W₄SeS₇ in Cm, monoclinic by GFN1-xTB (tight binding) → direction-averaged hole mass m_h (harmonic mean) 1.121 mₑ
AlHf₂VO₈ in I4̄, tetragonal by r2SCAN → direction-averaged hole mass m_h (harmonic mean) 3.020 mₑ
Mg₄GeSiO₈ in P3m1, trigonal by LDA → direction-averaged hole mass m_h (harmonic mean) 3.703 mₑ
TiO2 in P3121, -1% uniaxial strain along [0001] by LDA (remark: doubtful) → direction-averaged hole mass m_h (harmonic mean) 1.597 mₑ [expt.: unstrained TiO2 (anatase, I41/amd): hole mass 0.8 m_e (298 K)]
β-quartz silicon dioxide, uniaxially strained by +1% along [0001] by r2SCAN (remark: doubtful) → direction-averaged hole mass m_h (harmonic mean) 2.599 mₑ
ferroelectric orthorhombic zirconium oxide, -2% isotropic strain within the (001) plane by PBEsol (remark: doubtful) → direction-averaged hole mass m_h (harmonic mean) 2.342 mₑ
2H-tungsten diselenide by GLLB-SC → direction-averaged hole mass m_h (harmonic mean) 0.861 mₑ [expt.: WSe2 (1H monolayer, P63/mmc): hole mass 0.42 m_e (monolayer, doped, scanning SET compressibility)]
ScInSi₂O₇ in C2, monoclinic, at a pressure of 12 GPa by optB88-vdW → direction-averaged hole mass m_h (harmonic mean) 2.086 mₑ
molybdenum ditelluride, freestanding sheet by PBE → direction-averaged hole mass m_h (harmonic mean) 0.700 mₑ
zinc metasilicate in R32, rhombohedral, uniaxially strained by +3% along [112̄0] by PBEsol → direction-averaged hole mass m_h (harmonic mean) 1.232 mₑ, energy relative to the unstrained structure 4.770 meV atom⁻¹, σ (uniaxial, tension positive) 5.919 GPa
BeSc2P2S in P-6m2 by PBEsol → direction-averaged hole mass m_h (harmonic mean) 0.377 mₑ
PbBi₂SnO₆ in R32, rhombohedral, at a pressure of 6 GPa by mBJ → direction-averaged hole mass m_h (harmonic mean) 0.453 mₑ
ruthenium(VIII) oxide in C2/c, monoclinic, at a pressure of 4 GPa by rev-vdW-DF2 (remark: doubtful) → direction-averaged hole mass m_h (harmonic mean) 1.774 mₑ
ScAlP₂ in P3m1, trigonal by PBE → direction-averaged hole mass m_h (harmonic mean) 2.325 mₑ, shear modulus (VRH average) 17.71 GPa, E_VRH 48.94 GPa, C11 99.74 GPa, C12 50.21 GPa
H2TeO3 in P1, at 5 GPa by PBEsol+D3 → direction-averaged hole mass m_h (harmonic mean) 1.853 mₑ
MnCoF4 in Cmm2, -1.6% uniaxial strain along [010] by PBE (remark: doubtful) → direction-averaged hole mass m_h (harmonic mean) 7.135 mₑ
NbSbO₅ in Cc, monoclinic by optB88-vdW → direction-averaged hole mass m_h (harmonic mean) 3.479 mₑ
Cd2SSe in Cm, +0.5% biaxial strain in the (100) plane by PBE → direction-averaged hole mass m_h (harmonic mean) 0.239 mₑ, energy relative to the unstrained structure 0.211 meV atom⁻¹, average in-plane normal stress (+ tensile, − compressive) 0.317 GPa
K3Cl2I in P-6m2, at 2 GPa by LDA → direction-averaged hole mass m_h (harmonic mean) 0.844 mₑ
GaAl₂B₂N₅ in R3m, rhombohedral by LDA → direction-averaged hole mass m_h (harmonic mean) 0.709 mₑ
Al2O3 in R-3, -1% uniaxial strain along [0001] by r2SCAN (remark: doubtful) → direction-averaged hole mass m_h (harmonic mean) 1.597 mₑ
ZnSnO₂ in P4mm, tetragonal by PBE+D3(BJ) (remark: doubtful) → direction-averaged hole mass m_h (harmonic mean) 1.089 mₑ
Zr2TiGeO8 in Cm, +2% biaxial strain in the (100) plane by LDA (remark: doubtful) → direction-averaged hole mass m_h (harmonic mean) 6.022 mₑ
scandium tantalate in I4₁/a, tetragonal, under +1.12% shear between [110] and [001] by PBE → direction-averaged hole mass m_h (harmonic mean) 1.774 mₑ, energy relative to the unstrained structure 0.006 meV atom⁻¹, shear stress 0.014 GPa